formula; symmetry; system; expt.; functional; remark; result
cobalt disilicide; -; (111)-oriented film, about 9 Å thick, with titanium in place of the outermost silicon; -; DFT-PBEsol; -; work function 2.88 eV
CsCNS; Pnma; (100)-oriented surface, slab thickness = 12.3 Å; -; DFT-PBEsol; doubtful: it includes the strain energy of another functional's geometry; E_surf 0.11 J m⁻²
Ti₂Ni₂AlSb; R3m; neutral Al vacancy, 24-atom host supercell, chemical potentials taken from the elemental phases; -; DFT-PBEsol; -; E_f 4.20 eV
α-Ta2C; P-3m1; (11-20) surface, 6.2 Å film; -; DFT-PBEsol; -; E_surf 3.90 J m⁻²
ordered PbS₀.₅Te₀.₅; R3̄m; (112̄0)-oriented surface, slab thickness = 4.4 Å; -; SevenNet-l3i5 (machine-learned potential); -; E_surf 0.15 J m⁻²
ScCu2InO4; P-3m1; Mg substituting for Cu, 12.5% Mg; -; DFT-PBE; -; "calculated largest gap near E_F 0.520 eV; calculated energy separation between the highest filled and lowest empty states 0.000 eV"
YSi2; P6/mmm; (11-20) surface, 6.1 Å film; -; DFT-PBEsol; -; "average distance from each atom to its closest neighbor 2.574 Å; separation of the film's two opposite outermost atomic planes 4.232 Å; minimum interatomic distance 2.369 Å"
15R-zinc sulfide; -; -; ZnS (phase not stated): formation enthalpy = -49.17 kcal/mol (298 K); PET-OMAD-S (machine-learned potential); -; ΔE_f -0.83 eV/atom
In₃GaSb₂P₂; Cmm2; -; -; DFT (LDA); -; calculated band gap 0.00 eV
ordered Hf₀.₅Ti₀.₅O₂; P2₁2₁2; -; -; DFT-HSE06; -; calculated min. direct gap 4.373 eV
CdCrTe₂; R3m; (010)-oriented surface, slab thickness = 6.7 Å; -; DFT-PBEsol; -; "DOS near E_F (about ±0.2 eV) 0.386 states/eV per atom; spin polarisation near the Fermi level 100 %; largest on-site spin moment 3.476 μB"
AlIn₂GaSe₄; -; 2D sheet; -; AM05; doubtful: it includes the strain energy of another functional's geometry; alloy formation energy referenced to the corresponding In₃GaSe₄ and Al₃GaSe₄ sheets -3.759 meV per atom
Hf4CN3; Pm-3m; -; -; DFT-PBEsol; -; "DOS near E_F (about ±0.4 eV) 0.252 states/eV per atom; maximum phonon frequency at Γ (simulation cell) 589.0 1/cm; ΔH_mix relative to HfC (Fm3̄m) and HfN (Fm3̄m) -45.52 meV per atom"
half-Heusler HfNiSn; F-43m; -; band gap = 0.22 eV (half-Heusler, approximate, undoped); DFT (LDA); -; "calculated largest gap near E_F 0.400 eV; calculated energy separation between the highest filled and lowest empty states 0.400 eV"
BaHCl; P4/nmm; (100) surface, 11.1 Å film; -; DFT-HSE06; -; calculated min. direct gap 4.573 eV
wurtzite zinc telluride; -; -; ZnTe (P63mc): band gap = 2.3 eV (nanostructure, micro-photoluminescence of single nanowires at room temperature); RPBE+D3; -; calculated band gap 1.27 eV
NbNiAl2; I-4m2; Hg substituting for Al (site 1 of 2), 1 in 18; -; DFT-PBE; -; DOS near E_F (about ±0.4 eV) 0.811 states/eV per atom
TiWNi₄; C2/m; -; -; DFT-PBE; -; ΔE_f -0.26 eV/atom
Ni₆InSnBiSb; Pmm2; -; -; DFT-PBEsol; -; calculated band gap 0.00 eV
WMo₂S₄Se₂; -; 2D sheet; -; DFT-PBEsol; -; E_vac − E_VBM 5.66 eV
CsLaZnTe3; Cmcm; neutral Te-on-Zn antisite, 36-atom cell, from the pure elements; -; DFT-r2SCAN; doubtful: it includes the strain energy of another functional's geometry; E_f 2.15 eV
ordered InSe₀.₇₅S₀.₂₅; Cm; 2D sheet, N = 2 layers; -; PBE+D3(BJ); doubtful; electron affinity χ 4.55 eV
anti-Th3P4-type La₄Sb₃; -; neutral La vacancy, periodic cell with 28 atoms; -; DFT-PBE; doubtful; DOS near E_F (about ±0.4 eV) 0.875 states/eV per atom
ordered AlAs₀.₅Sb₀.₅; P3m1; (112̄0)-oriented surface, slab thickness = 8.4 Å; -; DFT-PBEsol; -; electron affinity χ 3.88 eV
antifluorite Rb2Se; Fm-3m; (110) surface, 5.7 Å film; -; r2SCAN+D3(BJ)-ATM; -; E_vac − E_VBM 3.24 eV
C49 hafnium disilicide; -; (001)-oriented surface, slab thickness = 3.6 Å; -; DFT-PBEsol; -; DOS near E_F (about ±0.2 eV) 0.623 states/eV per atom
wurtzite-derived zinc silicon nitride; -; (010)-oriented surface, slab thickness = 15.6 Å; -; HSE06@PBE; -; E_vac − E_VBM 7.11 eV
CdI2-type magnesium iodide; -; 2D sheet, N = 2 layers; -; PW91; -; directional harmonic mean hole mass ⟨1/m_h*⟩⁻¹ 0.698 m_e
B20 nickel monosilicide; -; Cu on the Ni site, 25% Cu substitution; -; DFT-r2SCAN; -; "lattice constant a 4.524 Å; mean dopant-site bond length (CN = 7) 2.446 Å; per-atom volume change ΔV/V_0 3.886 %"
In3GaAl2As2Sb4; C2; -; -; DFT-PBEsol; -; ΔE_f 0.01 eV/atom
SiGe₅C₆; P31m; (101̄0)-oriented surface, slab thickness = 14.3 Å; -; DFT-r2SCAN; -; E_vac − E_VBM 4.61 eV
zinc blende gallium phosphide; -; -; band gap = 2.26 eV (cubic, 300 K); GW (G0W0 from PBE); -; calculated band gap 2.08 eV